{"formula": "MnSb4Se7", "sg": "#12", "case": "moments aligned ↑↑↓", "xc": "HSE06", "largest spin moment on one atom [μB]": 4.484}
{"formula": "cesium hexafluoroosmate(V) (CsOsF6)", "sg": "#166", "xc": "r²SCAN", "largest spin moment on one atom [μB]": 2.286}
{"formula": "Ce6IrO12", "sg": "R-3", "xc": "PBEsol", "largest spin moment on one atom [μB]": 0.495}
{"formula": "SrCrF4", "sg": "#140", "case": "(101)-layered antiferromagnetic order", "xc": "TASK", "largest spin moment on one atom [μB]": 3.585}
{"formula": "InGaCrAlO6", "sg": "#146", "case": "moments aligned ↑↑↓", "xc": "SOGGA", "largest spin moment on one atom [μB]": 2.768, "energy relative to the parallel start [meV per Cr atom]": -2.522}
{"formula": "CoNi5Cu4", "sg": "P4/mmm", "case": "-2.4% uniaxial strain along [100]", "xc": "PBEsol", "largest spin moment on one atom [μB]": 1.643, "energy relative to the unstrained cell [meV/atom]": 5.098, "uniaxial stress, positive in tension [GPa]": -6.493}
{"formula": "Cu4O3", "sg": "#141", "case": "-1.6% equibiaxial strain in (110)", "xc": "HISS", "largest spin moment on one atom [μB]": 0.753, "experimental value": "unstrained Cu4O3 (I41/amd): ordered moment 0.46 μB (single crystal, for Cu, single-crystal neutron diffraction)"}
{"formula": "LiMnBiO", "sg": "Pmma", "xc": "BEEF-vdW", "largest spin moment on one atom [μB]": 3.213}
{"formula": "ScMnSe3", "sg": "Pnma", "xc": "HSE06", "largest spin moment on one atom [μB]": 4.137}
{"formula": "NaLi2CrO4", "sg": "#121", "case": "at p = 5 GPa", "xc": "HSE06", "largest spin moment on one atom [μB]": 0.982}
{"formula": "Hf2TiVO8", "sg": "#59", "xc": "HSE06", "largest spin moment on one atom [μB]": 0.979}
{"formula": "C4H12Br4FeP", "sg": "#216", "case": "-1% equibiaxial strain in (001)", "xc": "r2SCAN+rVV10", "largest spin moment on one atom [μB]": 3.858}
{"formula": "K2VI5Br", "sg": "#107", "xc": "LDA", "largest spin moment on one atom [μB]": 1.299}
{"formula": "Ca2LaRuO6", "sg": "C2/m", "xc": "HSE06", "largest spin moment on one atom [μB]": 2.232}
{"formula": "cesium vanadium trichloride (CsVCl3)", "sg": "#194", "case": "+1.5% equibiaxial strain in (0001)", "xc": "vdW-DF2", "remark": "doubtful: the run may have ended in a false, metastable or unconverged electronic or spin state", "largest spin moment on one atom [μB]": 2.110, "experimental value": "unstrained CsVCl3 (P63/mmc): ordered moment 1.97 μB (for V, extrapolated to 0 K, by neutron scattering)"}
{"formula": "Rb4MoS4", "sg": "#215", "case": "shear strain of +1.2% between the [110] and [001] directions", "xc": "PBEsol", "largest spin moment on one atom [μB]": 1.339, "energy relative to the unstrained cell [meV/atom]": 0.087, "shear stress [GPa]": 0.082}
{"formula": "diiron silicide (Fe2Si)", "sg": "#164", "case": "(11-20)-layered antiferromagnetic order", "xc": "PBEsol", "remark": "doubtful: a label or description may not fit the structure that was computed", "largest spin moment on one atom [μB]": 2.520, "energy relative to the ferromagnetic start [meV per Fe atom]": 42.27}
{"formula": "EuOBr", "sg": "P4/nmm", "case": "+2.4% uniaxial strain along [001], other dimensions held", "xc": "HSE06+D3(BJ)", "largest spin moment on one atom [μB]": 5.913}
{"formula": "NaBaVF6", "sg": "#149", "case": "-1% equibiaxial strain in (0001)", "xc": "TASK", "largest spin moment on one atom [μB]": 1.970}
{"formula": "TiFeN", "sg": "#129", "case": "↑↓↑↓ spin order", "xc": "sX-LDA", "largest spin moment on one atom [μB]": 3.957}
{"formula": "Ba2InMnO5", "sg": "#46", "xc": "PBE+U", "largest spin moment on one atom [μB]": 3.940}
{"formula": "BeMn2Se2Te", "sg": "#156", "xc": "SCAN0", "remark": "not the ground state", "largest spin moment on one atom [μB]": 4.580}
{"formula": "Cs4MoS4", "sg": "#215", "xc": "PBEsol", "largest spin moment on one atom [μB]": 1.334}
{"formula": "V2GaO6", "sg": "#12", "xc": "HSE06", "largest spin moment on one atom [μB]": 0.565}